Crystal, Space group, System, experiment, Method, Remark, Result
Cu4YZn2, I4/mmm, -, -, r2SCAN, -, resistivity from phonons at 300 K (in the basal plane) 15.08 μΩ cm; resistivity from phonons at 300 K (along c) 15.84 μΩ cm; electron-phonon coupling constant λ 0.424; electrons' mean free path at 300 K 7.518 nm
ordered In0.25Al0.75As0.25Sb0.75, R3m, -, -, PBEsol+D3(BJ), doubtful: it includes the strain energy of another functional's geometry, formation energy -0.04 eV per atom
GaBNP, Pmc21, -, -, HSE06, -, calculated band gap 1.38 eV
lithium oxide, Pnma, uniaxial [100] strain of -0.8%, unstrained Li2O (Fm-3m): volume 8.19 Å³/atom (diffraction), PBEsol, -, volume 7.6 Å³ per atom
Li8Po3Te, Pm-3m, -, -, r2SCAN, -, mean electron effective mass 0.34 electron masses
yttrium indium oxide, Cm, -, -, LDA, -, mean electron effective mass 0.32 electron masses
Cd4SnSiO8, F-43m, -, -, DD-r2SCANH, -, calculated smallest direct gap 3.113 eV
Ag2GeMgS4, I-42m, -, -, HSE06, -, formation energy -0.63 eV per atom
indium sulfide, C2/m, -, In2S3 (R-3c): volume 21.83 Å³/atom (diffraction), r2SCAN+D3(BJ), -, volume 27.0 Å³ per atom
zinc-blende gallium arsenide, -, -, "band gap 1.43 eV (sphalerite, at Γ)", PBEsol, -, calculated band gap 0.42 eV
GeHf2Si2V, Cmmm, same cell size and shape as Ti2VSi2Ge, -, HSE06, -, lowest optical phonon at the zone centre (negative if imaginary) 49.73 cm⁻¹
AsS2Sc3Se4, Cm, uniaxial [010] strain of +1.5%, -, rVV10, -, lowest optical phonon at the zone centre (negative if imaginary) 59.32 cm⁻¹
Sn4PbGeSi2, Cm, +3% biaxial strain in the (001) plane, -, PBEsol, -, lowest optical phonon at the zone centre (negative if imaginary) 23.44 cm⁻¹
CdLa2O2, I4/mmm, same cell size and shape as La2ZnO2, -, PBEsol, -, density of states within about 0.2 eV of the Fermi level 0.585 states/eV per atom
CoZr2, I4/mcm, -, volume 18.62 Å³/atom (diffraction), SCAN+rVV10, -, volume 18.1 Å³ per atom
GaLaY2, P4/mmm, -, -, PET-MAD-S 1.6 (machine-learned potential), -, bulk modulus 44 GPa